Computed values

1. Hf₂SiAsTe₂ in P4̄m2: r2SCAN phonon-limited resistivity at 300 K along the most conductive direction (r2SCAN) 11.20 uOhm cm, maximum-to-minimum directional resistivity ratio from the r²SCAN functional 36.62, electrical resistivity due to phonon scattering at 77 K, calculated with Ziman's formula and the r2SCAN functional 2.24 uOhm cm, r2SCAN phonon-limited TCR at 300 K 0.381 % per K, electron transport lifetime τtr at 300 K (Drude model, r2SCAN) 19.6 fs, r2SCAN plasma frequency 3.89 eV
2. CsRb₂AuO₂ in Pnnm: HSE06 calculated lowest direct bandgap 2.82 eV
3. BaZn(BO₃)F in P6̄: r2SCAN cell volume per atom 13.6 Å³ per atom [expt.: volume 13.59 Å³/atom (diffraction)]
4. α-palladium(II) chloride: r²SCAN+rVV10 volumetric mass density 4.38 g cm⁻³, E_hull (compound itself excluded from the hull) 36 meV/atom, cohesive energy of the solid 3.03 eV/atom [expt.: density 4 g/cm³ (orthorhombic, 291 K); PdCl2 (phase not stated): cohesive energy 2.83 eV per atom (heats of formation)]